1. Ca5Hg3 in Fmmm, no. 69, Ga_Hg (9-fold site), 1 in 12: r2SCAN+SOC DOS within ~0.4 eV of EF 0.790 states/eV per atom
2. Cu2HfAs2 in P-3m1, no. 164, S_As, 1 in 18: PET-OMat-S (machine-learned potential) substitution energy E_sub -0.3 eV
3. BaPdNiGa in R3m, no. 160, (11-20) facet, 8.6 Å film: r2SCAN work function Φ 3.0 eV
4. K4InBr5 in I4/m, no. 87: r2SCAN+D4 volume 36 Å³ per atom
5. Ba2CaB2S6 in C2/m, (100) surface, 5.0 Å film: HSE06 computed bandgap energy 3.4 eV
6. AgAlS2 in P3m1, no. 156: CAM-B3LYP volume 19 Å³ per atom [experiment: volume 18.14 Å³/atom (diffraction)]
7. MgMnP in P4/nmm, no. 129, (100) facet, 7.4 Å film: PET-OMat-S (machine-learned potential) surface formation energy 1.2 J/m^2
8. RuRh2Pt in I4/mmm, no. 139: r2SCAN+SOC DOS within ~0.2 eV of EF 1.069 states/eV per atom, mean magnitude of the group velocity on the Fermi surface 4.528 10⁵ m/s
9. MgCd2ZnTe4 in R3m, no. 160, Sb_Te (next to 1 Cd and 3 Zn), 1 in 16: HSE06 (remark: doubtful: the k-mesh, or the interpolation on it, may be too coarse) computed largest energy gap near the Fermi level 1.663 eV
10. Mo2C in Pnnm, no. 58, (010) facet, 13.0 Å film: HSE06 (remark: doubtful: it includes the strain energy of another functional's geometry) surface formation energy 3.3 J/m^2
11. Ti3Ru3Ni2Al2 in Amm2, no. 38: vdW-DF2 DOS within ~0.2 eV of EF 0.740 states/eV per atom
12. PbMnBr4 in P2/m, no. 10: HISS maximum spin magnetic moment on a single atom 4.717 Bohr magnetons